Simulation summary

Task: estimate the DFT (LDA) result for the (10$\bar{1}$0) surface of vanadium molybdenum nitride VMoN$_{2}$ [P6$_{3}$/mmc] (7.3 Å slab).
Answer: density of states within about 0.2 eV of the Fermi energy 0.486 states/eV per atom

Task: estimate the PET-OMat-S (machine-learned potential) result for $\mathrm{As_{i}}$[0] in gallium aluminum arsenide Ga$_{3}$AlAs$_{4}$ [P1] (supercell size: 32 atoms, reference: pure elements).
Answer: formation energy E$_{f}$ 3.20 eV

Task: estimate the DFT-PBEsol result for a neutral Sb vacancy (site 2 of 2) in In3AsSb2 [P3m1] (24-atom cell) (remark: doubtful).
Answer: density of states within about 0.4 eV of the Fermi energy 0.177 states/eV per atom

Q: What does DFT-PBE give for Be$_{2}$YN$_{2}$Br [P$\bar{6}$m2]?
A: The V/N is 12.5 Å³ per atom.

Task: estimate the PET-MAD-S 1.6 (machine-learned potential) result for Pb$_{2}$SnS$_{2}$Te(11$\bar{2}$0) [P3m1] (8.7 Å slab).
Answer: surface formation energy 0.21 J/m2

Task: estimate the SevenNet-l3i5 (machine-learned potential) result for In$_{3}$PAs$_{2}$ [Pmm2].
Answer: V/N 28.6 Å³ per atom

Q: What does DFT (LDA) give for Te substituting for Se (next to 2 Sn and 1 Zr) in ZrSnSe4 [P2/m] (1 in 16) (remark: doubtful: it includes the strain energy of another functional's geometry)?
A: The energy of substitution is 0.52 eV.

Q: What does MACE-MPA-0 (machine-learned potential) give for the (11-20) surface of CdZnSSe [R3m] (4.1 Å film)?
A: The surface formation energy is 0.18 J/m2.

Task: estimate the optB88-vdW result for a nanosheet of Pt$_{5}$S$_{2}$Se$_{8}$ [C2/m] (2L).
Answer: electron affinity (EA) 4.67 eV

Q: What does PET-OMAD-S (machine-learned potential) give for GeC3Si12 [Pm]?
A: The isotropic shear modulus μ (Hill approximation) is 52.53 GPa, the Hill Young's modulus E$_{H}$ is 134.8 GPa, the highest zone-center phonon frequency of the computed cell is 743.1 cm^-1 and the ΔE$_{mix}$ vs. R3m GeSi$_{3}$ and R3m CSi$_{3}$ is 57.79 meV atom⁻¹.

Q: What does MACE-MPA-0+D3(BJ) (machine-learned potential) give for a sheet of ZrSnS4 [P2/m] (3 layers)?
A: The energy of cleavage is 0.45 J/m2.

Task: estimate the PET-OMat-S+D3(BJ) (machine-learned potential) result for In2GaAl3Sb6 [C2].
Answer: heat of formation -0.04 eV per atom

Q: What does MACE-MPA-0 (machine-learned potential) give for marcasite-type CoTe$_{2}$(010) (15.7 Å slab)?
A: The surface formation energy is 0.34 J/m2.

Task: estimate the rVV10 result for NiAs-type VP(10$\bar{1}$0) (5.3 Å slab) (remark: doubtful: it includes the strain energy of another functional's geometry).
Answer: surface formation energy 1.68 J/m2

Task: estimate the DFT (r2SCAN) result for $\mathrm{In_{Cd}}$[0] in cadmium indium gallium selenide CdInGaSe$_{4}$ [I$\bar{4}$] (supercell size: 35 atoms, reference: pure elements) (remark: doubtful).
Answer: formation energy E$_{f}$ 1.09 eV

Task: estimate the DFT-PBEsol result for the (11$\bar{2}$0) surface of molybdenum ruthenium nitride MoRuN$_{2}$ [P6$_{3}$/mmc] (7.1 Å slab).
Answer: mean distance to the closest neighbouring atom 2.037 angstrom, slab thickness between the outermost nuclei 5.763 angstrom and minimum atomic pair distance r$_{min}$ 1.986 angstrom

Q: What does DFT-PBE give for K$_{4}$Li$_{2}$AsP [Amm2]?
A: The heat of formation is -0.43 eV per atom.

Q: What does DFT-PBEsol give for the (001) surface of Hg2P3Cl [C2/c] (3.7 Å film)?
A: The IP is 5.35 eV.

Task: estimate the DFT (LDA) result for P substituting for S in InAlS3 [R3c] (1 in 18) (remark: doubtful: it includes the strain energy of another functional's geometry).
Answer: energy of substitution 2.41 eV

Q: What does DFT-PBEsol give for a sheet of Al2TeS?
A: The computed band-gap energy is 0.96 eV.

Q: What does DFT-PBE give for the Co-Ni-Cu compound CoNi$_{2}$Cu [P4mm]?
A: The density of states within about 0.2 eV of the Fermi energy is 1.100 states/eV per atom, the mean Fermi velocity ⟨v$_{F}$⟩ is 2.587 10⁵ m/s, the spin polarization near E$_{F}$ is -65.87 % and the highest spin magnetic moment among all atomic sites is 1.704 Bohr magnetons.

Task: estimate the DFT-PBE result for TaNbAsP [Pc].
Answer: K$_{0}$ 182 GPa

Q: What does PET-OMat-S+D3(BJ) (machine-learned potential) give for a nanosheet of Zr$_{2}$Pt$_{2}$SeS$_{7}$ (remark: doubtful: the cell and its end members may not have kept one structure)?
A: The mixing enthalpy ΔH$_{mix}$ with respect to Pt$_{4}$SeS$_{7}$ and Zr$_{4}$SeS$_{7}$ in the same 2D structure is 63.09 meV atom⁻¹.

Task: estimate the DFT-PBE result for face-centered cubic Co.
Answer: density of states within about 0.4 eV of the Fermi energy 1.100 states/eV per atom, spin polarization near E$_{F}$ -71.52 % and highest spin magnetic moment among all atomic sites 1.754 Bohr magnetons
Experimentally, Co (cubic close-packed (fcc), nanocrystalline, Fm-3m) has an ordered moment of 1.8 μB (film, 21.6 nm, for Co, 300 K, SQUID magnetometry).